{"compound": "Pt3Cd4", "space_group": "C2/m", "system": "-1.5% biaxial strain in the (001) plane", "method": "DFT (r2SCAN)", "N(EF) [states/eV per atom]": 0.374, "strain energy per atom [meV atom⁻¹]": 2.700, "avg. in-plane stress (+ = tension) [GPa]": -1.399}
{"compound": "AuO2", "space_group": "Cmcm", "system": "+3% (001) biaxial strain, out-of-plane dimension fixed", "method": "PBE+D3(BJ)", "computed energy gap [eV]": 0.00}
{"compound": "HfVMoSi6", "space_group": "P2", "method": "MS2", "remark": "doubtful: it includes the strain energy of another functional's geometry", "E_f [eV atom⁻¹]": -0.32}
{"compound": "alpha-quartz SiO2", "space_group": "P3221", "system": "+2% biaxial strain in the (0001) plane", "method": "PET-OMat-S+D3(BJ) (machine-learned potential)", "volume [Å3/atom]": 13.1, "expt.": "unstrained SiO2 (P3121): volume 12.56 Å³/atom (diffraction)"}
{"compound": "CaZn3O4", "space_group": "I-42m", "system": "ε_[100] = +1%, uniaxial", "method": "GLLB-SC", "effective mass of electrons [m0]": 0.34}
{"compound": "NiCo2PtAl2", "space_group": "P-4m2", "method": "AM05", "magnetic moment per atom [Bohr magnetons per atom]": 0.62}
{"compound": "CdGa2S4", "space_group": "Fd-3m", "system": "ε_[001] = +2.4%, uniaxial", "method": "DFT (PBEsol)", "strain energy per atom [meV atom⁻¹]": 1.257, "uniaxial stress (+ tensile, − compressive) [GPa]": 0.879}
{"compound": "Au4O3S3", "space_group": "C2", "method": "DFT-LDA", "remark": "doubtful: the gap is so narrow that the bands may be inverted", "harmonic average of the effective mass of holes over crystal directions [m0]": 2.529}